- orthorhombic hafnium zirconium nitride Hf₃ZrN₄ (Cmmm), at p = 6 GPa: PW91 density of states within about 0.2 eV of the Fermi level 0.320 states/eV per atom
- trigonal Al₂TeSe (P3m1): MACE-MPA-0+D3(BJ) (machine-learned potential) formation energy -0.45 eV/atom
- trigonal Ge₅Sn₃ (P3m1), -3.6% axial strain in the [0001] direction: BLYP+SOC computed band gap 0.00 eV
- orthorhombic gold indium tin oxide AuInSnO₄ (Pmc2₁): r²SCAN (remark: doubtful) density of states within about 0.4 eV of the Fermi level 0.044 states/eV per atom
- VO2(B) (C2/m), +5.4% shear strain between [010] and [001]: GGA-PBEsol magnetic moment 0.33 μB/atom
- orthorhombic As₃N₅ (Imm2), biaxially strained by +2.4% in the (100) plane, cell otherwise fixed: r2SCAN+rVV10 electron effective mass 0.26 m_e
- orthorhombic SnSiO₄ (Cmmm), under biaxial strain of -3% in the (100) plane: GGA-PBEsol lowest optical phonon at the zone centre (negative if imaginary) 112.6 cm⁻¹
- Ni2Cu3 (C2/m), +2.4% biaxial strain in the (001) plane: EAM (force field) energy relative to the unstrained cell 7.817 meV/atom, mean in-plane stress, positive in tension 4.168 GPa
- orthorhombic cadmium rhenium carbide Cd₂ReC₂ (Imm2): GGA-PBE volume 19.4 Å³/atom
- rhombohedral Rb₂BiPb₃ intermetallic (R3̄m): GGA-PBEsol (remark: doubtful) density of states within about 0.2 eV of the Fermi level 0.512 states/eV per atom
- orthorhombic hafnium tantalum chromium nitride HfTaCrN₃ (Imm2): GGA-PBE density of states within about 0.2 eV of the Fermi level 0.397 states/eV per atom, spin polarisation near the Fermi level 3.44 %, largest spin moment on one atom 2.305 μB
- wurtzite gallium phosphide (P6₃mc), under biaxial strain of +3% in the (0001) plane: PBE+D2 volume 20.8 Å³/atom [observed: unstrained GaP (F-43m): volume = 20.24 Å³/atom (diffraction)]
- PtSSe, sheet: r²SCAN density of states within about 0.2 eV of the Fermi level 0.765 states/eV per atom
- monoclinic GaTaAs₂Br₂ (Pm): DFT-LDA hole mass (harmonic mean over directions) 0.571 m_e
- PtS2 (P-3m1), +1.6% uniaxial strain along [1-100]: r2SCAN+rVV10 (remark: doubtful: it relaxed to a cell whose proportions differ from the given one's by over 8%; without LO-TO splitting) highest zone-center phonon 341 cm-1 [observed: PtS2 (P-3m1): highest zone-centre phonon = 343 cm⁻¹ (film, Raman)]
- tetragonal V₂CoAu intermetallic (P4/mmm): GGA-PBE density of states within about 0.2 eV of the Fermi level 1.396 states/eV per atom, mean Fermi velocity 2.370 10⁵ m/s
- zinc-blende SiGe (F-43m): PET-MAD-S 1.6 (machine-learned potential) shear modulus (Hill average) 47.42 GPa, Young's modulus (Hill average) 118.3 GPa, elastic constant C11 123.8 GPa, elastic constant C12 55.05 GPa, elastic constant C44 58.82 GPa
- manganese(II) bromide (MnBr₂), 2D form, fixed MnCl₂ cell: r²SCAN largest spin moment on one atom 4.495 μB
- W₃Se₅S, 2D form: GGA-PBEsol computed smallest direct gap 1.732 eV
- double perovskite Ba₂CoMoO₆: HSEsol (remark: not the ground state) computed band gap 0.00 eV
- IrPtGeSi (Pm), -0.5% biaxial strain in the (010) plane: PET-OMat-S (machine-learned potential) volume 15.6 Å³/atom
- monoclinic zirconium titanium palladium silicide ZrTiPd₂Si₄ (Pm): GGA-PBEsol formation energy -0.59 eV/atom
- rhombohedral Ga₂TeS (R3̄m): GGA-PBEsol density of states within about 0.2 eV of the Fermi level 0.416 states/eV per atom, mean Fermi velocity 8.641 10⁵ m/s
- monoclinic titanium molybdenum sulfide TiMoS₃ (P2₁/m), biaxially strained by -2.25% in the (001) plane, cell otherwise fixed: GFN1-xTB (tight binding) (remark: doubtful: it relaxed to a cell whose proportions differ from the given one's by over 8%) computed band gap 0.00 eV
- orthorhombic zirconium vanadium ruthenium silicide Zr₂VRu₃Si₃ (Amm2): GGA-PBE lattice constant a 3.672 Å, lattice constant b 11.20 Å, lattice constant c 6.673 Å, density 7.513 g/cm³, mean distance to the nearest neighbour 2.528 Å, shortest distance from Ru to its first shell of neighbours 2.403 Å
- rhombohedral yttrium scandium indium nitride Y₃Sc₃InN₇ (R3m), -1.5% axial strain in the [0001] direction: GGA-PBE computed band gap 0.35 eV
- monoclinic HfPtS₂Se₂ (Pm), under +2.25% shear between [010] and [100]: GW (G0W0 from PBE) computed smallest direct gap 1.391 eV
- TiTaO4 (I41md): r²SCAN formation energy -3.18 eV/atom
- orthorhombic BAl₃As₄ (Amm2), Pm-ordered: PET-OMat-S (machine-learned potential) energy relative to the Amm2 order 0.000 meV/atom
- monoclinic hafnium tantalum telluride HfTaTe₄ (P2/m): GGA-PBE (remark: doubtful: it includes the strain energy of another functional's geometry) formation energy -0.56 eV/atom
- hexagonal magnesium aluminum antimonide Mg₁₄AlSb (P6̄m2), under biaxial strain of -2.4% in the (101̄0) plane: GGA-PBE volume 21.9 Å³/atom
- cubic scandium lead carbide Sc₃PbC (Pm3̄m): optB88-vdW computed band gap 0.00 eV